Calculated properties

compound  symmetry  case  experiment  method  remark  result
naphthalene (C10H8)  P2_1/c  -  c = 8.08 Å (5 K, diffraction, on the paper's own axes)  r2SCAN+D3(BJ)  doubtful: two programs disagree under rVV10  lattice constant c 7.978 Å
Sn3As2Se6  P-31m  -  -  DFT (PBEsol)  -  volume 26.2 Å³/atom
InCuRhZr  F-43m  -  -  PET-OMat-S (machine-learned potential)  -  lowest optical phonon at the zone centre (negative if imaginary) 89.63 cm⁻¹
Nb4W2Mo3  P-3m1  -  -  hybrid DFT (HSE06)  doubtful: it includes the strain energy of another functional's geometry  energy of formation -0.11 eV/atom
BaPdGa  P21/c  on the lattice of CaPdGa  -  r2SCAN+SOC  -  density of states within about 0.4 eV of the Fermi level 0.503 states/eV per atom
Gd2CN2O2  P-3m1  (0001) in-plane biaxial strain of +1.6%  -  DFT (PBEsol)  -  largest spin moment on one atom 6.781 μB; energy relative to the unstrained cell 4.194 meV/atom; mean in-plane stress, positive in tension 3.068 GPa
ordered Hg0.5Mg0.5S  R3m  -  -  GW (G₀W₀@PBEsol)  -  computed smallest direct gap 1.456 eV
oxygen (O)  Cmme  -  -  TASK  -  computed band gap 1.59 eV